crystal	space group	system	lab value	theory	remark	result
Li2SrSe2 (lithium strontium selenide)	P-3m1	-	-	r2SCAN	-	cell length a 4.328 Å; c-axis length 7.134 Å
Mg5STe4	I-4m2	(1 0 0) facet, 9.0-Å-thick slab	-	optB86b-vdW	doubtful: the cells may differ in a second way, such as a distortion that only some of them made, so their differences needn't come from the stated change	VBM depth below vacuum 5.84 eV
Nb2Pt9Al intermetallic	P4/mmm	-	-	r2SCAN	-	cell length a 3.948 Å; c-axis length 11.86 Å
RbAgHgSe2 (rubidium silver mercury selenide)	I-4m2	-	-	HSE06	-	bulk modulus B 24 GPa
TiCoNiCu	F-43m	Rh substituting for Ni, 1 in 8	-	HSE06	-	density of states within about 0.4 eV of the Fermi energy 0.231 states/eV per atom
ScRu3Sn2 intermetallic	P-3m1	(10-10) facet, 11.7-Å-thick slab	-	r2SCAN	-	workfunction 3.96 eV
ZrAu2Al intermetallic	Fm-3m	(1 1 0) facet, 9.3-Å-thick slab	-	optPBE-vdW	-	workfunction 4.69 eV
Ti3Al	P63/mmc	Na substituting for Ti, 1 in 18	-	LDA	doubtful	total magnetization of the cell 0.290 μ_B; maximum site-projected spin moment 0.068 μ_B
Mg6ZnAl intermetallic	P-6m2	neutral vacancy on the Al sublattice, pure-element reservoirs, 48-atom supercell	-	r2SCAN	-	energy of formation 0.70 eV
Sc3Pd2Cu intermetallic	P4/mmm	(1 1 0) facet, 9.2-Å-thick slab	-	PBEsol	-	workfunction 3.55 eV
Cr2CuAgSbS6	C2	-	-	r2SCAN	-	calculated band gap 0.35 eV
Ca4Bi6O13 (calcium bismuth oxide)	Pm	K dopant on a Ca site, site fraction 1/8	-	MACE-MPA-0 (machine-learned potential)	-	substitution energy E_sub 3.71 eV
MgInVCl6 (magnesium indium vanadium chloride)	P312	(11-20) facet, 9.5-Å-thick slab	-	r2SCAN	-	VBM depth below vacuum 6.31 eV
VMn2Zn	P4/mmm	neutral Zn-on-V antisite, 32-atom cell, from the pure elements	-	PBEsol	doubtful	energy of formation 0.85 eV
Ga5As3Se3	Pmm2	-	-	PET-OMAD-S (machine-learned potential)	-	cell volume per atom 23.7 Å³/atom
Ta3NbO10 (tantalum niobium oxide)	P1	-	-	DD-RSH-CAM	-	calculated largest energy gap near the Fermi level 5.218 eV; calculated ε(lowest unoccupied) − ε(highest occupied) 5.218 eV
Ti4AuZnC2 (titanium gold zinc carbide)	P-6m2	-	-	r2SCAN	-	density of states within about 0.2 eV of the Fermi energy 0.636 states/eV per atom
chalcopyrite zinc tin arsenide	-	-	band gap = 0.7 eV (polycrystal, thermal gap from Arrhenius slope of high-temperature conductivity)	HSE06	-	calculated largest energy gap near the Fermi level 0.675 eV; calculated ε(lowest unoccupied) − ε(highest occupied) 0.675 eV
BaScAuTe3	Cmcm	-	-	AM05	-	E_form -1.13 eV per atom
VSn intermetallic	I4/mmm	(0 0 1) facet, 7.4-Å-thick slab	-	rSCAN	doubtful	density of states within about 0.2 eV of the Fermi energy 0.812 states/eV per atom
As	Imma	-	-	rev-vdW-DF2	-	density of states within about 0.4 eV of the Fermi energy 0.117 states/eV per atom
β-molybdenum digermanide	-	Au dopant on a Ge site, site fraction 1/18	-	LDA	-	density of states within about 0.4 eV of the Fermi energy 0.393 states/eV per atom
ScNi2Ga intermetallic	Fm-3m	(1 1 0) facet, 4.2-Å-thick slab	-	r2SCAN	-	specific surface energy 1.36 J m-2
CoB (cobalt monoboride)	Cmcm	-	CoB (Pnma): volume = 7.86 Å³/atom (diffraction)	PET-OMat-S (machine-learned potential)	-	cell volume per atom 7.8 Å³/atom